First-principles data

HSE gives UAsTe (space group #129) (+3% biaxial strain in the (001) plane) a V/N of 26 Å³/atom. In the lab, unstrained UAsTe (P4/nmm) shows a volume of 25.36 Å³/atom (diffraction).
GLLB-SC predicts that Cd8Se3Te5 (space group P3m1) has a computed band gap of 0.8 eV.
GGA-PBEsol predicts that Rb₂AgCrI₆ (rubidium silver chromium iodide) (space group #164) (spins ferromagnetic) has a V/N of 38 Å³/atom.
BEEF-vdW gives V₃WCN₂ (space group #44) (on the lattice of Nb3WCN2) a computed band gap of 0.0 eV.
r²SCAN gives K₃AlP₂ (potassium aluminum phosphide) (space group #15) an average electron effective mass of 0.35 m_e.
GGA-PBEsol predicts that FeTi2S4 (space group Fd-3m) has a magnetic moment per atom of 0.0 μB per atom.
LDA (VWN) predicts that CsCl-type PuSe has a computed band gap of 0.0 eV.
LDA gives the Y-Co-Ir-Au compound Y₂CoIr₂Au (space group #12) a magnetic moment per atom of 0.2 μB per atom.
HSE predicts that Ba₄Zr₃O₁₀ (barium zirconium oxide) (space group #139) (at 12 GPa) has a computed direct band gap of 4.953 eV.
MACE-MPA-0 (machine-learned potential) predicts that CaLa₂GeO₆ (space group #148) has a C44 of 38.24 GPa, an isotropic Poisson ratio (VRH) of 0.315, a vL (polycrystal) of 5.429 km s⁻¹, a polycrystalline transverse sound velocity of 2.820 km s⁻¹ and a θD^el of 394.8 K.
HSE predicts that Sr₂CaMgCl₈ (strontium calcium magnesium chloride) (space group #65) (+1% biaxial strain in the (100) plane) has a unit-cell parameter a of 9.091 Å, a lattice constant b of 9.268 Å, a c lattice constant of 8.485 Å, a D_calc of 2.430 g/cm³, a mean distance to the closest neighbouring atom of 2.647 Å and a distance from chlorine to the closest atom in its first coordination shell of 2.525 Å.
SCAN+rVV10 gives pyrite-type SiN₂ (+2.4% biaxial strain in the (001) plane, other dimensions held) (remark: doubtful) a hole effective mass mh* harmonically averaged over directions of 0.709 m_e.
r²SCAN gives the Ti-Ag compound TiAg (space group #221) a D_calc of 7.403 g/cm³, a mean distance to the closest neighbouring atom of 2.831 Å, a unit-cell parameter a of 3.269 Å and a ⟨dNN⟩ (Ag site, 8-fold coordination) of 2.831 Å.
r2SCANh gives LaHO2 (space group P21/m) a V/N of 13 Å³/atom.
r²SCAN gives VNb₂CN₂ (space group #164) (remark: doubtful: a missing or small moment may come from starting with too little spin, or none) a density of electronic states g(E) within roughly 0.2 eV on either side of the Fermi level of 0.592 states/eV per atom.
HSE predicts that PbTi₂SnO₆ (lead titanium tin oxide) (space group #38) (-1.5% uniaxial strain along [100]) has a computed band gap of 2.6 eV.